Formula & Space group & System & experiment & Theory & Remark & Result \\
\hline
tetragonal Sn₂Ru & I4/mcm & Ti-on-Sn substitution (Ti_Sn), 1 in every 16 substituted & - & r²SCAN+SOC & doubtful: it includes the strain energy of another functional's geometry & substitution energy E_sub -0.7 eV \\
trigonal VMoW₂Te₈ & P3m1 & Bi-on-Te substitution (Bi_Te) (site 3 of 8), 1 in every 24 substituted & - & r2SCAN meta-GGA & - & net μ_spin per cell 4 Bohr magnetons; maximum site-projected spin moment 1.554 Bohr magnetons \\
monoclinic CdPb₅S₆ & C2/m & - & - & r2SCAN meta-GGA & - & formation energy -0.7 eV/atom \\
trigonal PtMo₂C(10-10) surface & P-3m1 & 10.0-Å-thick slab & - & r2SCAN meta-GGA & - & E_surf 2.1 J/m2 \\
ZnN2O6 & Pa-3 & neutral Zn vacancy, 36-atom cell, from the pure elements & - & r2SCAN meta-GGA & - & formation energy 6.4 eV \\
La2PtSi & P21/m & - & - & DFT (PBEsol) & - & density of states within about 0.4 eV of the Fermi energy 0.830 states/eV per atom; Voigt–Reuss–Hill shear modulus 18.91 GPa; polycrystalline Young's modulus (Hill) 52.48 GPa; highest Γ-point phonon frequency of the simulation cell 289.7 cm⁻¹; ν_VRH 0.387; longitudinal acoustic velocity (polycrystalline average) 3.502 km/s \\
hexagonal Ir₆HfSi₄ & P-6m2 & neutral Ir vacancy (V_Ir) (11-fold site), supercell of 33 atoms & - & HSE06 hybrid DFT & - & density of states within about 0.4 eV of the Fermi energy 0.228 states/eV per atom \\
monoclinic InPdCa₄(001) surface & C2/c & 11.2-Å-thick slab & - & SOGGA & doubtful: it includes the strain energy of another functional's geometry & E_surf 0.8 J/m2 \\
Sc2CoSi2 & C2/m & Bi substituting for Si (next to 1 Co, 7 Sc and 1 Si), 12.5% Bi & - & DFT-LDA & - & density of states within about 0.4 eV of the Fermi energy 0.692 states/eV per atom \\
monoclinic Ge₅Si & P2₁/m & - & - & MACE-MPA-0 (machine-learned potential) & - & volume 23 Å^3/atom \\
monoclinic W₂FeLiO₈ & C2/c & Ni-on-Fe substitution (Ni_Fe), 1 in every 4 substituted & - & DD-PBE0 & not the ground state & computed E_gap (HOMO-LUMO) 1.787 eV; net μ_spin per cell 16 Bohr magnetons; maximum site-projected spin moment 4.069 Bohr magnetons \\
WO3 & P-421m & Ru substituting for W, 1 in 8 & - & MS-PBEl & - & net μ_spin per cell 2 Bohr magnetons; maximum site-projected spin moment 1.018 Bohr magnetons \\
PtCuAl4 & C2/m & (100) surface, 6.7 Å film & - & DFT (PBEsol) & - & E_surf 1.4 J/m2 \\
tetragonal AgCoZr₄(110) surface & P4/mmm & 4.5-Å-thick slab & - & EAM (force field) & - & E_surf 1.6 J/m2 \\
tetragonal GaRhV₂ & I4/mmm & - & - & TASK & - & density of states within about 0.4 eV of the Fermi energy 0.603 states/eV per atom \\
tetragonal BiZnPd₆ & P4/mmm & Sb-on-Bi substitution (Sb_Bi), 1 in every 4 substituted & - & r²SCAN+SOC & - & density of states within about 0.4 eV of the Fermi energy 0.653 states/eV per atom \\
ScZrSi & P4/nmm & neutral Zr vacancy, 24-atom cell & - & r2SCAN meta-GGA & - & average outward displacement of the defect's nearest neighbors -0.109 Å; maximum change in position of a host atom 0.303 Å \\
P2Se & P21/m & Si substituting for P (next to 3 P), 1 in 16 & - & r²SCAN+rVV10 & - & substitution energy E_sub 0.7 eV \\
orthorhombic In₃AsS₂ & Immm & - & - & HSE06 hybrid DFT & - & density of states within about 0.4 eV of the Fermi energy 0.217 states/eV per atom \\
orthorhombic Zr₅Si₃ & Fmmm & W-on-Zr substitution (W_Zr) (14-fold site), 1 in every 20 substituted & - & HSE06 hybrid DFT & - & substitution energy E_sub 0.4 eV \\
tetragonal Al₂AgLiS₄ & I-4 & As-on-S substitution (As_S), 1 in every 16 substituted & - & HSEsol & - & computed width of the largest electronic gap close to EF 1.786 eV; computed E_gap (HOMO-LUMO) 1.155 eV; net μ_spin per cell 1 Bohr magnetons; maximum site-projected spin moment 0.354 Bohr magnetons \\
monoclinic TaBiBa₂O₆ & - & - & TaBiBa2O6 (R-3): band gap = 3.2 eV (film, 40 nm, optical absorption) & PBE0 & - & computed width of the largest electronic gap close to EF 4.248 eV; computed E_gap (HOMO-LUMO) 4.248 eV \\
PdAu2Al6 & C2/m & - & - & DFT (PBEsol) & - & density of states within about 0.4 eV of the Fermi energy 0.329 states/eV per atom \\
orthorhombic PtLaSi₂ & Cmcm & neutral Si vacancy (V_Si) (3-fold site), supercell of 32 atoms & - & HSE06 hybrid DFT & - & density of states within about 0.4 eV of the Fermi energy 0.305 states/eV per atom \\